Calculated properties

HSE06 run on Ga4Ca2Sr (Immm), +3.6% biaxial strain in the (001) plane, other dimensions held finished: calculated band gap = 0.00 eV
PBEsol run on CuAgLaSc (F-43m) finished: calculated band gap = 0.00 eV
HISS run on Ti5AgPt4 (Pmmm) finished: calculated band gap = 0.00 eV
HSE06 run on IrSi2 (I4/mcm) finished: calculated band gap = 0.00 eV
HISS+SOC run on Ga2BAs2Sb (Imm2) finished: calculated band gap = 1.50 eV
HSE06 run on TlCaSbBr2Cl4 (C2), -3% uniaxial strain along [001] finished: calculated band gap = 3.67 eV
PBEsol0 run on AlInV2O8 (C2/m) finished: calculated band gap = 5.39 eV
HSE06 run on PbCs2Se2O8 (R-3m), on the lattice of Rb2PbSe2O8 finished: calculated band gap = 5.25 eV
v2-sregTM run on Ga3ZnGe4 (Imm2) finished: calculated band gap = 0.00 eV
DD-r2SCANH+SOC run on TeO2 (Fdd2) finished: calculated band gap = 5.18 eV [measured: TeO2 (α, P41212): optical gap = 3.75 eV]
PBEsol run on Ag3RbTe2 (P-3m1) finished: calculated band gap = 1.41 eV
PBEsol run on Si4GeSn3 (R3m), +1% biaxial strain in the (0001) plane finished: calculated band gap = 0.00 eV
LDA run on Au5AgAl (P4/mmm) finished: calculated band gap = 0.00 eV
HSE06 run on Ag3Sc2 (I4/mmm), at 10 GPa finished: calculated band gap = 0.00 eV
HSE06 run on AlIn2SbAs2 (Cm) finished: calculated band gap = 0.73 eV
HSE06 run on Ge6SSeTe4 (P3m1) finished: calculated band gap = 0.61 eV
RS-DDH+SOC run on HgMg3Te4 (P-43m), at 4 GPa finished: calculated band gap = 2.07 eV
r2SCAN run on CaH4S2Br2 (C2/m) finished: calculated band gap = 4.06 eV
HSE06 run on Zr3Mg (Pmm2) finished: calculated band gap = 0.00 eV
PBEsol run on Ge (P43212), +3% biaxial strain in the (001) plane, other dimensions held (remark: doubtful: the gap is so narrow that the bands may be crossed or inverted) finished: calculated band gap = 0.08 eV
HSE06 run on SnSc2Se (R-3m) finished: calculated band gap = 0.00 eV
PBEsol+DMFT run on Al3AgNiPt (P4mm), on the lattice of PtNiCuAl3 finished: calculated band gap = 0.00 eV
HSE06+D3 run on 2H β-GaSe, -1.5% uniaxial strain along [1-100] finished: calculated band gap = 2.05 eV [measured: unstrained GaSe (P63/mmc): band gap = 2.0 eV]
PBEsol+DMFT run on Cu2SrO3 (Cmmm), at 10 GPa finished: calculated band gap = 0.89 eV
DD-r2SCANH run on GaAsO4 (I-4), on the lattice of AlAsO4 finished: calculated band gap = 8.03 eV
HISS run on GaInNSb (Pmn21) finished: calculated band gap = 0.00 eV
HSE06 run on VNbTi4Si4 (P4/m) finished: calculated band gap = 0.00 eV
SCAN run on MoPt2Au2 (P-3m1) finished: calculated band gap = 0.00 eV
MN12-L run on Zn7CaO8 (P3m1), +2.25% biaxial strain in the (10-10) plane finished: calculated band gap = 0.88 eV
HSE06 run on SrSc2O4 (Fd-3m) finished: calculated band gap = 5.31 eV
PBEsol run on Sr3BaO4 (Pm-3m), at 4 GPa finished: calculated band gap = 2.16 eV
TPSS run on TiAg2Se3 (Imm2), on the lattice of Ag2SnSe3 finished: calculated band gap = 0.93 eV